DFT results

Ti2Ni2Ga (P42/mnm) was studied in r²SCAN, where its formation energy equals -0.52 eV atom⁻¹. Sr2Fe2O5 (Pbam) was studied in r2SCAN+rVV10, where its formation energy equals -2.44 eV atom⁻¹. When Sr2Fe2O5 (Ima2) is measured, the formation enthalpy is -509.6 kcal/mol (298 K). K5ScO4 (Pmmn) was studied in r2SCAN+rVV10, where its net magnetization equals 0.00 μ_B/atom. Rb2Zn3F8 (R-3m) was studied in r2SCAN+rVV10, where its crystallographic density Dx equals 4.14 g/cm3, its energy above the convex hull of competing phases equals 93 meV/atom and its atomization energy per atom equals 3.78 eV atom⁻¹. Within r²SCAN, the (0 0 1) surface plane of FeNbO4 (C2/m) is found to have a r2SCAN-calculated energy of nondissociative adsorption of CH4 of -0.08 eV. BaSi2O5 (Pnma) was studied in HSE06, where its calculated minimum direct band gap equals 6.83 eV. The (2 0 1) surface plane of Ta3O8 (Pmma) was studied in r²SCAN, where its electron work function equals 7.38 eV. Cd4TeSe2S (I-42m) was studied in r²SCAN, where its net magnetization equals 0.00 μ_B/atom. Within r²SCAN, v_O⁰ in tetragonal inverse spinel Zn2GeO4 is found to have a net moment change per monovacancy (ΔM_vac) of 0.00 Bohr magnetons. Within r2SCAN+rVV10, LaSc2Te4 (Pnma) is found to have an average surface energy of the equilibrium crystal shape of 0.71 J/m², a percentage of total facet area from the dominant form in the equilibrium morphology of 27 %, a Wulff shape flatness of 1.067, an elongation of the equilibrium morphology of 1.17, a sphericity Ψ of the equilibrium particle shape of 0.95 and a nanoparticle formation energy (size 5 nm) of -1.425 eV atom⁻¹. Within r²SCAN, the (0 0 1) surface plane of Ta2Se (P4/nmm) is found to have a surface energy σ of 0.08 J/m². Within r²SCAN, the (1 2 1) surface plane of Ca3Cu4Sn4 (Immm) (remark: on (121), C next to Cu, O to Ca, at a higher saddle than the lowest, with the bond at 1.89 Å) is found to have a transition-state (TS) energy for CO2 splitting at the r2SCAN level of -0.01 eV. Within r²SCAN, the (10-11) surface of Y2Co15Ga2 (R-3m) is found to have a surface energy σ of 2.05 J/m². Within r²SCAN, ZrAuZn4 (P6/mmm) is found to have a net magnetization of 0.00 μ_B/atom. Within RPBE, the (10-10) surface plane of CeCu2Zn3 (P6/mmm) is found to have a H adsorption energy (RPBE) of -0.492 eV, a ΔE_CO* (RPBE) of -1.36 eV and a RPBE adsorption energy of H relative to that of CO of 0.87 eV. gamma′-Ni3Al (Pm-3m) was studied in r2SCAN+rVV10, where its compression modulus equals 208 GPa. Experimentally, Ni3Al (Pm-3m) has a bulk modulus of 179 GPa (from single-crystal elastic moduli). chalcopyrite MgSiAs2 (I-42d) (carriers: electrons) was studied in HSE06, where its smallest principal electron effective mass (HSE06) equals 0.33 mₑ, its HSE06 conduction-band effective mass in the heavy-mass direction equals 0.40 mₑ, its assured HSE06 electron DOS effective mass equals 0.34 mₑ, its HSE06 conduction-band complexity factor equals 1, its assured Nv*K* for electrons (HSE06) equals 1 and its min[E_CB2(k) − E_CB1(k)] for k near the CBM (HSE06) equals 0.64 eV. Within r2SCAN+D4, Sb2OSe2 (P4/nmm) is found to have a crystallographic density Dx of 6.27 g/cm3 and an energy above the convex hull of competing phases of 101 meV/atom. The (1 1 1) surface plane of CuCdVO4 (Cmcm) was studied in r2SCAN+U+rVV10, where its surface energy σ equals 0.92 J/m². Zn8Be7PtS16 (P1) was studied in r²SCAN, where its crystallographic density Dx equals 3.87 g/cm3, its energy above the convex hull of competing phases equals 112 meV/atom and its atomization energy per atom equals 3.79 eV atom⁻¹. Within r²SCAN, Zn2Sn2As3N (C2) is found to have a net magnetization of 0.00 μ_B/atom. Within G0W0@r2SCAN (with r2SCAN's spin-orbit coupling added), InSe2 (C2/m) is found to have a calculated lowest direct energy gap at the G0W0 level including spin–orbit interaction of 1.37 eV and a calculated energy difference between the lowest direct and fundamental quasiparticle gaps (G₀W₀ including spin–orbit coupling) of 0.35 eV. BaCdS2 (Pnma) was studied in r²SCAN, where its cell volume per atom equals 27.3 Å3/atom. Experiment gives it a volume of 26.38 Å³/atom (diffraction). Within rev-vdW-DF2, NaHf3Te6 (P-3m1) is found to have a calculated band-gap energy of 0.00 eV. Within r²SCAN, Cu2SnSe2S (Cc) (elements: metals) is found to have a lowest antisite pair formation energy of 0.98 eV. Within HSE06, KZnScS3 (Cmcm) is found to have a calculated minimum direct band gap of 3.27 eV. Zr2Ru5Si3 (Cmc21) was studied in r²SCAN, where its cell volume per atom equals 14.8 Å3/atom. LaZn2Al2 (I4/mmm) was studied in r²SCAN, where its compression modulus equals 81 GPa. cadmoselite (CdSe) was studied in HSE06, where its calculated band-gap energy equals 1.58 eV. Experiment gives it a band gap of 1.75 eV (n-type). The (100) surface of PrVO4 (I41/amd) was studied in r2SCAN+rVV10, where its surface energy σ equals 0.72 J/m². The (21-30) surface plane of Hf2Ta2Al3 (P6/mmm) was studied in r²SCAN, where its surface energy σ equals 2.27 J/m². The (1 0 0) surface plane of LiScSi2O6 (C2/c) was studied in r²SCAN, where its surface energy σ equals 1.15 J/m².